formula  symmetry  case  theory  result  experimental value
Y₃ScIn₄  P4/mmm  -  MACE-MPA-0 (machine-learned potential)  volume per atom 26 Å^3/atom  -
NbW₃SSe₇  Pm  -  r2SCAN+rVV10  cell length a 5.764 Å; unit cell dimension b 3.326 Å; lattice constant c 12.94 Å  -
KGaTe₂  C2/m  -  WC  electronic DOS in a window of about ±0.4 eV centered on the Fermi energy 0.341 states/eV per atom  -
Zn₅SeTe₄  Cm  (010) facet, film 8.5 angstroms in thickness  DFT (r2SCAN)  specific surface energy 0.3 J m⁻²  -
Zr₃PtRhPdAlIn₂  Pm  -  DFT (r2SCAN)  theoretical bandgap 0.0 eV  -
HfZr₂Rh₃  Immm  (010) facet, film 8.7 angstroms in thickness  DFT-LDA  electron work function 3.9 eV  -
Hf₂CN₄  P-3m1  Sn_Hf, 1 of 8 replaced  LAK  theoretical width of the largest electronic gap close to EF 2.259 eV; theoretical E_LUMO − E_HOMO 2.259 eV  -
LaMn₂BSi₂  P4/mmm  Si_Mn⁰, 24-site supercell  DFT (r2SCAN)  avg. 1NN radial relaxation around the defect (+ outward, − inward) 0.006 Å; greatest distance moved by any host atom 0.107 Å  -
HfSn₂S₂Se₄  C2/m  -  HLE17  electron effective mass 0.91 m_e  -
Hf₃ZrCo₄  R-3m  V_Co⁰ (next to 5 Hf and 3 Zr), 32-site supercell  r2SCAN+rVV10  electronic DOS in a window of about ±0.4 eV centered on the Fermi energy 0.499 states/eV per atom; spin polarization P close to the Fermi level 57.00 %; total spin magnetic moment of the cell 13.06 μB; highest spin moment of any atom 1.473 μB  -
dinickel germanide  P-62m  -  DFT (r2SCAN)  electronic DOS in a window of about ±0.4 eV centered on the Fermi energy 0.428 states/eV per atom  -
LaIrSn  P-62m  (10-10) facet, film 12.9 angstroms in thickness  MACE-MPA-0 (machine-learned potential)  specific surface energy 1.0 J m⁻²  -
TaVAl₆  P4/mmm  Hf_Ta, 1 of 4 replaced  M06-SX  electronic DOS in a window of about ±0.4 eV centered on the Fermi energy 0.122 states/eV per atom  -
SrCu4Sn2  I4/mcm  -  DFT (r2SCAN)  cell length a 8.153 Å; lattice constant c 7.786 Å; density ρ 7.433 g cm⁻³; nearest-neighbor distance averaged over all atoms 2.652 Å; shortest interatomic contact 2.495 Å  a = 8.176, c = 7.799 Å (single crystal, diffraction)
La4Ni3Sb8  Fmm2  neutral Ni vacancy (site 1 of 2), 30-atom cell  hybrid DFT (HSE06)  electronic DOS in a window of about ±0.4 eV centered on the Fermi energy 0.407 states/eV per atom  -
Al₅P₂Sb₃  R3m  -  DFT (PBEsol)  minimum optical phonon frequency ω_min at the Γ point (imaginary modes negative) 39.72 1/cm  -